First-principles data

Formula & Symmetry & Case & experimental value & Method & Remark & Result \\
\hline
Ti$_4$CO$_2$N & R$\bar{3}$m & - & - & PET-OMat, Reuss's bound at 300 K (on a structure that the potential relaxed and DFT didn't) & - & Reuss bulk modulus at 300 K by a learned potential 210 GPa \\
CsSbAsF$_7$ & P$\bar{1}$ & - & - & DFT-r2SCAN & - & energy of formation -2.56 eV/atom \\
LiMgGe & F-43m & wavelength: 300, thickness: 10 & - & DFT-PBEsol & - & least plasma energy over polarisations 5.29 eV; ratio of the second-greatest to the greatest of the three principal plasma energies 1; width of the clear window above the lowest plasmon 0.00 eV; reflectance at 300 nm 50 %; plasmonic quality −ε1/ε2 at 300 nm 0.36; lightness L* 46 \\
TaAs2 & C2/m & - & - & vdW-DF3-opt2 & - & volume 18.0 Å³/atom \\
Ta$_4$Cu$_3$ & P6/mmm & - & - & DFT-PBEsol & - & logarithmic mean energy of the phonons that couple 13.2 meV; London penetration depth without defects 62 nm; coherence length without defects 196 nm; spread of the superconducting gap over the Fermi surface 55 %; product of λ and the phonons' mean square energy 127 meV² \\
Ba$_2$AlSbO$_6$ & Fm$\bar{3}$m & - & - & a calculation of effective masses (r2SCAN on HSE06's structure, without spin-orbit coupling) & - & distance from the holes' edge to the other spin's 0.00 eV \\
SnP$_2$O$_4$F$_5$ & P4/nnc & - & - & DFT-HSE06 & - & calculated least direct gap 5.11 eV \\
LaRe$_2$Si$_2$ & Imma & - & - & DFT-r2SCAN & - & net moment 0.00 μB/atom \\
Li$_{10}$N$_3$Br & P$\bar{6}$m2 & - & - & DFT-HSE06 & - & energy of formation -0.58 eV/atom \\
Na$_{32}$PdO$_{15}$ & Im$\bar{3}$m & - & - & DFT-r2SCAN & - & energy of formation -1.24 eV/atom \\
Ag$_2$PtBr$_6$ & P$\bar{3}$ & - & - & r2SCAN+rVV10 & - & field gradient Vzz at Br 51.63 10²¹ V/m²; asymmetry η of the gradient at Br 0.23; quadrupole resonance frequency of ⁷⁹Br 194.3 MHz; quadrupole coupling of ⁷⁹Br 385.4 MHz \\
potassium aluminum hydride (KAlH$_4$) & Cmcm & - & - & DFT-r2SCAN & - & net moment 0.00 μB/atom \\
K$_4$CuO$_2$I & Ama2 & - & - & DFT-r2SCAN & - & density 2.82 g/cm³; energy above competing phases 76 meV/atom; cohesive energy 3.03 eV/atom \\
lead(II) iodide (PbI$_2$) & Pnma & - & PbI2 (P-3m1): cohesive energy 139.7 kcal/mol, or 2.019 eV per atom; PbI2 (hexagonal (brucite type), P-3m1): density 6.16 g/cm³ & r2SCAN+rVV10 & - & density 6.62 g/cm³; energy above competing phases 24 meV/atom; cohesive energy 2.71 eV/atom \\
Hg$_3$Se$_2$F$_2$ & I2$_1$3 & - & - & DFT-r2SCAN & - & net moment 0.00 μB/atom \\
hafnia (HfO$_2$) & Pbcn & - & - & DFT-r2SCAN & - & net moment 0.00 μB/atom \\
NaSCN & Pnma & - & - & r2SCAN, of the electrons alone, at long wavelengths & - & refractive index 1.633; birefringence 0.246 \\
Pb$_6$(Te$_2$O$_6$)(TeO$_3$)$_2$Br$_4$ & C2/m & - & - & r2SCAN+rVV10 & - & net moment 0.00 μB/atom \\
potassium disulfate (K$_2$S$_2$O$_7$) & C2/m & - & - & an independent-particle absorption spectrum (r2SCAN, shifted to HSE06's gap) & by direct transitions alone, 0.56 eV above the indirect gap & photon energy at which absorption reaches 1 per μm 7.58 eV \\
BaAcTe$_4$ & P4mm & - & - & r2SCAN+rVV10 & - & energy of formation -1.52 eV/atom \\
Na$_2$PtTe$_2$ & Immm & - & - & r2SCAN, of the electrons alone, at long wavelengths & - & birefringence 1.318; refractive index 2.805 \\
CsAlGeSe4 & I-4 & - & - & r2SCAN+rVV10 & - & energy of formation -0.94 eV/atom \\
Ba$_2$NiTiO$_5$ & P4/mmm & ISPIN = 1 & - & r2SCAN+rVV10 & - & density 6.37 g/cm³; cohesive energy 6.00 eV/atom \\
RhOCl & Pmmn & - & - & DFT-HSE06 & - & calculated least direct gap 1.83 eV \\
LaCuMgSe$_3$ & Cmcm & - & - & r2SCAN+rVV10 & - & net moment 0.00 μB/atom \\
CsCo$_2$TaSe$_6$ & Cm & - & - & DFT-HSE06 & - & calculated band gap 0.99 eV \\
CsBiSe$_2$ & R$\bar{3}$m & - & - & DD-RSH-CAM with spin-orbit coupling & - & calculated band gap 1.35 eV \\
CoPtO2 & R-3m & - & resistivity 1.82 μΩ cm (in the basal plane, 295 K, ion-beam-patterned bars) & DFT-r2SCAN & - & phonon-limited resistivity at 300 K 3.8 μΩ cm \\
Sb$_2$TeSe$_2$ & R3m & - & - & HSE06 with spin-orbit coupling & - & share of the conduction edge's spins on one axis in HSE06 50 %; spin splitting at the conduction edge in HSE06 344 meV; band gap with spin-orbit coupling in HSE06 0.08 eV; share of the valence edge's spins on one axis in HSE06 50 %; spin splitting at the valence edge in HSE06 165 meV; Rashba coefficient of the conduction edge in HSE06 4.39 eV Å \\
Te3Cl2 & P21/c & - & formation enthalpy -154.14 kJ/mol (298.15 K, e.m.f.) & r2SCAN+D4 & - & energy of formation -0.41 eV/atom \\
half-Heusler LiAlSi & - & - & - & DFT-HSE06 & - & energy of formation -0.25 eV/atom \\
YAl2Ge2 & P-3m1 & - & - & phonons alone in r2SCAN, at 300 K & - & mean free path of electrons at 300 K in r2SCAN 9.8 nm \\